DFT results

Y2O3 [R-3c], no spin by r2SCAN+U → ΔHf -3.9 eV per atom; vs measured: Y2O3 (C): formation enthalpy -1905.3 kJ/mol (298 K)
Cr3SiP2 [Pnma, No. 62], spin-unpolarized by r²SCAN → calculated density 5.60 g/cm^3, atomization energy per atom 3.93 eV per atom, total DOS at the Fermi energy 0.786 per eV per atom
Cu2SiO4 [P4_2/nnm, No. 134] by r2SCAN+U+rVV10 → energy gain of the most stable altermagnetic configuration over the lowest non-altermagnetic one -2.0 meV per magnetic atom
Mg2ZrSe4 [Cmmm, No. 65], (201) face by r2SCAN+rVV10 → surface formation energy 0.5 J/m^2
Be3Te8SeO16F12 [Pm, No. 6] by vdW-DF-cx → mean atomic volume 14 Å³/atom
MgHg2Se3 [Imm2] by a photovoltaic cell's simulation (drift-diffusion, with HSE06's gap and AMSET on r2SCAN's bands) → power conversion efficiency (PCE) under sunlight 10.5 %, solar cell fill factor in sunlight 65 %, short-circuit current density Jsc normalized to solar irradiance 428 mA/W, Voc (solar illumination) 0.37 V
Zn4FeScO7 [P6_3/mmc, No. 194] by r2SCAN+U → calculated density 5.21 g/cm^3, energy relative to the most stable decomposition products 25 meV atom⁻¹
LaAl3Te6 [C2/m] by r2SCAN+rVV10 → mean atomic volume 35 Å³/atom
Mn4GaGe [P2/m, No. 10] by r²SCAN → calculated density 6.95 g/cm^3, energy relative to the most stable decomposition products 35 meV atom⁻¹, atomization energy per atom 3.43 eV per atom, total DOS at the Fermi energy 0.56 per eV per atom
MgSnSe [P-3m1, No. 164] by r2SCAN+rVV10 → ΔHf -0.9 eV per atom
K2SiB6As [R-3m, No. 166] by r²SCAN → mean atomic volume 16 Å³/atom
Na2CdSiO4 [Pc] by r²SCAN → net magnetic moment μ 0.0 μ_B/atom
ReRuOsIr [Amm2] by r²SCAN → ΔHf -0.2 eV per atom
CuScO [P4/nmm, No. 129] by r²SCAN → mean atomic volume 13 Å³/atom
Cr(NH3)4ICl2 [C2/m, No. 12] by r2SCAN+rVV10 → calculated density 2.29 g/cm^3, energy relative to the most stable decomposition products -6 meV atom⁻¹, atomization energy per atom 3.44 eV per atom
ZrTiO4 [Cmcm] by r²SCAN → bulk modulus K 73 GPa; vs measured: ZrTiO4 (columbite-type (alpha-PbO2), disordered cations, Pbcn): bulk modulus 144 GPa (ceramic, 300 K, high-pressure x-ray diffraction)
Mg3W5Ag2 [P4/nmm, No. 129] by r²SCAN → net magnetic moment μ 0.0 μ_B/atom
Ni2HfZrS6 [R3m, No. 160] by r2SCAN+rVV10 → net magnetic moment μ 0.0 μ_B/atom
LaMoGa [Pmmn, No. 59] by r²SCAN → calculated density 7.07 g/cm^3, energy relative to the most stable decomposition products 72 meV atom⁻¹, atomization energy per atom 4.52 eV per atom, total DOS at the Fermi energy 0.64 per eV per atom
VAl3C3 [R3m] by GGA-PBEsol → shear modulus of elasticity 64 GPa, Young's modulus of elasticity 170 GPa
arsenic pentafluoride [P6_3/mmc, No. 194] by r2SCAN+rVV10 → mean atomic volume 14 Å³/atom; vs measured: volume 15.42 Å³/atom (diffraction)
CuZnP [F-43m], no spin by r2SCAN+rVV10 → ΔHf -0.1 eV per atom
SnMo2O6 [P2_1/c, No. 14] by r2SCAN+U+rVV10 → net magnetic moment μ 0.0 μ_B/atom
tetragonal perovskite SrTcO3 by r²SCAN → ΔHf -2.4 eV per atom